formula  symmetry  method  bulk modulus [GPa]  observed
niobium disilicide  P6222, no. 180  r²SCAN  185  bulk modulus 191.5 GPa (single crystal, resonant ultrasound spectroscopy)